First-principles data

r2SCAN meta-GGA predicts that Mg2Ni10AsP3 in No. 5 has an average volume per atom of 12.4 Å³/atom.
SevenNet-l3i5 (machine-learned potential) gives Cs2MgCrH6 in No. 164 an average volume per atom of 17.9 Å³/atom.
MACE-MPA-0 (machine-learned potential) predicts that InB2NSb2 in No. 8 has an average volume per atom of 18.5 Å³/atom.
MACE-MPA-0 (machine-learned potential) predicts that Ba6ZnHg2In3 in No. 71 has an average volume per atom of 37.7 Å³/atom.
r2SCAN meta-GGA gives monoclinic Ga2S3 in Cc an average volume per atom of 21.9 Å³/atom. Measurements on it find a volume of 21.34 Å³/atom (294 K, diffraction).
DFT (PBEsol) predicts that Ga2Al3Sb2P3 in No. 8 has an average volume per atom of 23.4 Å³/atom.
r2SCAN meta-GGA gives IrSiTe in No. 14 an average volume per atom of 19.5 Å³/atom.
rVV10 gives ZrSnS2Te2 in Pm an average volume per atom of 29.1 Å³/atom.